We ran DFT-LDA on ZnMoF6 in R-3 and found that its net magnetic moment μ is 0.25 μ_B/atom.
When PtRhNiAl3 in P4mm is calculated with AM05 (remark: doubtful: it includes the strain energy of another functional's geometry), the energy relative to the I4/mmm ordering is 6.913 meV/atom.
We ran GGA-PBEsol on RbCrSnSe4 in P1 (P1 order with 56% unlike pairs) and found that its largest local spin magnetic moment μ_spin is 2.720 μ_B and its energy relative to the Pm ordering is -4.696 meV/atom.
We ran r²SCAN on tetragonal PdNiSn₄ in P4/mmm (+2.25% uniaxial strain along [001]) and found that its average volume per atom is 21.6 Å^3/atom.
When TaPb2 in Fddd (+2% uniaxial strain along [010]) is calculated with GGA-PBEsol, the calculated E_gap is 0.00 eV.
We ran v2-sregTM on rhombohedral Y₄SeO₂ in R-3m and found that its density of states N(E) averaged over approximately EF ± 0.2 eV is 0.478 states/eV per atom.
We ran BEEF-vdW on IrCo4Ni2 in R3m and found that its net magnetic moment μ is 1.19 μ_B/atom.
We ran HSE06+D3 on triclinic C₆H₁₀Cl₄N₄Pt in P-1 (at 0.5 GPa) and found that its a is 7.004 angstrom, its b-axis lattice constant is 7.064 angstrom, its lattice constant c is 7.205 angstrom, its mass density is 2.564 g/cm3, its average distance from each atom to its closest neighbor is 1.273 angstrom and its shortest Cl nearest-neighbour distance is 2.073 angstrom. In experiments on C6H10Cl4N4Pt (P-1), a = 7.022 Å (293 K, powder X-ray diffraction, on the paper's own axes).
When trigonal NaLi₂AcP₂ in P-3m1 is calculated with HSE, the enthalpy of formation is -1.02 eV per atom.
We ran DFT-LDA on tetragonal NaCu₂VTe₄ in P-42m (remark: doubtful: it includes the strain energy of another functional's geometry) and found that its enthalpy of formation is -0.23 eV per atom.
When C2H8IN in C2/m is calculated with HSE06+D3(BJ), the average volume per atom is 11.1 Å^3/atom.
When hexagonal Eu₂NiCuAs₂ in P-6m2 is calculated with r²SCAN, the density of states N(E) averaged over approximately EF ± 0.2 eV is 1.984 states/eV per atom, the spin polarization around the Fermi energy is 91.02 % and the largest local spin magnetic moment μ_spin is 6.789 μ_B.